First-principles data

At the RPBE level, an atomically thin sheet of AuCl (keeping the AuBr lattice) shows a computed band gap of 2.58 eV.
According to HSE06@PBE, an atomically thin sheet of Ge₂PBr (uniaxially strained by +2.4% along a shortest lattice vector) has a computed band gap of 1.44 eV.
According to HSE06@PBE, Bi₂TlRbO₄ (C2, #5) (+2% strain applied along the [100] axis) has a computed band gap of 3.07 eV.
Experimentally, Zn3MgO4 (alloy, P63mc) has a band gap of 3.83 eV (film, optical absorption). At the DFT (PBE) level, Zn₃MgO₄ (Cm, #8) ((100) plane strained biaxially by -3%) shows a computed band gap of 1.19 eV.
At the HSE06@PBE level, PtH₄ (I4₁md, #109) ((001) plane strained biaxially by +2%) shows a computed band gap of 3.07 eV.
At the r2SCAN meta-GGA level, TiZrSr₂O₆ (I4/m, #87) shows a computed band gap of 3.20 eV.
At the r²SCAN+D3(BJ) level, Ga₃PSb₂ (P3m1, #156) (P = 4.5 GPa) shows a computed band gap of 0.00 eV.
At the DFT-LDA level, ZrCo6Ge3Si3 (P-6m2) (+0.8% biaxial strain in the (0001) plane) shows a computed band gap of 0.00 eV.
According to HSE06 hybrid DFT, AlGaInAs₃ (P3m1, #156) has a computed band gap of 0.52 eV.
Experiment gives GeTe (distorted rock salt, R3m) a band gap of 0.6 eV. At the DFT (PBEsol) level, cubic GeTe (Fm-3m) shows a computed band gap of 0.16 eV.
According to HSE06 hybrid DFT, AlInCu₂O₄ (C2/m, #12) has a computed band gap of 2.34 eV.
At the HSE06@PBE level, SiGe₅N₈ (Pm, #6) (uniaxial strain ∥ [001]: +1.5%, transverse dimensions constant) shows a computed band gap of 3.83 eV.
At the DFT (PBEsol) level, SnNiLa₂O₆ (P4/mmm, #123) shows a computed band gap of 0.00 eV.
In the lab, SiC (P63mc) shows a band gap of 3.2 eV (2H). According to HSE06@PBE, wurtzite SiC has a computed band gap of 3.22 eV.
At the r2SCAN meta-GGA level, Al₂TiAg (P6̄m2, #187) (keeping the AgCuAl₂ lattice) shows a computed band gap of 0.00 eV.
At the HSE06@PBE level, Ge₂SeTe (R3̄m, #166) shows a computed band gap of 0.62 eV.
According to DFT (PBE), TiHf₃N₄ (Pmm2, #25) (uniaxial strain ∥ [001]: -2.25%, transverse dimensions constant) has a computed band gap of 0.00 eV.
According to DFT (PBE), Mo₅Ta (Cmmm, #65) ((001) plane strained biaxially by -1%) has a computed band gap of 0.00 eV.
At the HSE06@PBE level, Ca4PBiO (I4mm) shows a computed band gap of 1.94 eV.
According to HSE06 hybrid DFT, AlSc₄N₅ (I4/mmm, #139) (P = 5 GPa) has a computed band gap of 1.03 eV.
Experimentally, CoLaO3 (perovskite, R-3c) at ambient pressure has a band gap of 0.8 eV (approximate value). According to r²SCAN+rVV10, cubic CoLaO₃ (Pm3̄m, #221) (P = 10 GPa) (remark: doubtful: the gap is so narrow that the bands may be crossed or inverted) has a computed band gap of 0.03 eV.
According to DFT-LDA, SbTaCl₈ (P2, #3) has a computed band gap of 1.95 eV.
At the r2SCAN meta-GGA level, Sn₂Cu₃Ag₃ (P6̄m2, #187) (uniaxial strain ∥ [11̄00]: +2.4%, transverse dimensions constant) shows a computed band gap of 0.00 eV.
As measured, Si0.5Ge0.5 (alloy, amorphous) has an optical gap of 1.43 eV (film, hydrogenated a-Si,Ge:H, about 50 at.% Ge, magnetron sputtered, Tauc plot). According to SCAN, SiGe (P3m1, #156) has a computed band gap of 0.49 eV.
According to DFT (PBE), In2Al3As4Sb (R3m) has a computed band gap of 0.36 eV.
Measurements on CdSe (P63mc) find a band gap of 1.74 eV (300 K). At the r²SCAN+D3(BJ) level, wurtzite CdSe (P63mc) shows a computed band gap of 1.12 eV.
According to HSE06@PBE, ZnCdMgS₃ (P3m1, #156) (+2.4% equibiaxial strain in (0001), other strain components zero) has a computed band gap of 2.45 eV.
According to DFT (PBEsol), Ga₅Li₁₈Si₃ (P3m1, #156) has a computed band gap of 0.00 eV.
As measured, In0.5Ga0.5N (alloy, wurtzite, P63mc) has a band gap of 1.75 eV (film, 295 K, optical absorption). According to GW (G₀W₀@PBE), InGaN2 (P-4m2) (-3% biaxial strain in the (001) plane) has a computed band gap of 0.71 eV.
At the PBE+D3 level, Ga₄PAsSb₂ (Pm, #6) shows a computed band gap of 0.00 eV.
At the DFT (PBEsol) level, a sheet of NbWSe4 (+1.5% biaxial strain in its plane) shows a computed band gap of 0.00 eV.
At the rSCAN level, GaCo₃Mn₃Ge (P4mm, #99) shows a computed band gap of 0.00 eV.